Calculated properties

C50H56F4N4O2 (space group P-1) by DFT (LDA) (remark: doubtful: it includes the strain energy of another functional's geometry) -> formation energy -0.17 eV per atom
D022 VAl$_3$ by DFT-PBEsol -> formation energy -0.29 eV per atom; vs measured: formation enthalpy -111 kJ/mol, or -0.288 eV per atom (at 298 K, by calorimetry)
Ta2Ru4CuNi (space group P4/mmm) by DFT-r2SCAN -> formation energy -0.22 eV per atom
SrLaF$_5$ (space group #123) by DFT (LDA) (remark: doubtful: it includes the strain energy of another functional's geometry) -> formation energy -4.22 eV per atom
KIBr (space group #8) by DFT-PBEsol -> formation energy -1.25 eV per atom
Cs$_5$CuAs$_2$ (space group #166) by DFT-r2SCAN -> formation energy -0.44 eV per atom
In$_2$Pt (space group #140) by DFT-PBEsol -> formation energy -0.42 eV per atom
FeCo$_3$Ni$_3$ (space group #160) by SevenNet-0 (machine-learned potential) -> formation energy 0.07 eV per atom
Ru$_2$Ni$_3$ (space group #71) by RPA@r2SCAN (remark: doubtful: it includes the strain energy of another functional's geometry) -> formation energy 0.13 eV per atom
Ru$_7$Ga$_3$ (space group #12) by r2SCAN+SOC (remark: doubtful: it includes the strain energy of another functional's geometry) -> formation energy -0.02 eV per atom
C1b MnPtSn by DFT-HSE06 -> formation energy -0.63 eV per atom
AlB2P2Sb (space group P3m1) by PET-OMAD-S (machine-learned potential) -> formation energy -0.01 eV per atom
SrEuGa$_8$ (space group #12) by DFT-PBEsol -> formation energy -0.47 eV per atom
Hg$_8$SeTe$_7$ (space group #25) by PET-OMAD-S (machine-learned potential) -> formation energy -0.14 eV per atom
Hf2WS5Te (space group P3m1) by DFT-r2SCAN (remark: doubtful: it includes the strain energy of another functional's geometry) -> formation energy -1.18 eV per atom
Mg3La3CoPd2 (space group P-62m) by BLYP (remark: doubtful: it includes the strain energy of another functional's geometry) -> formation energy -0.55 eV per atom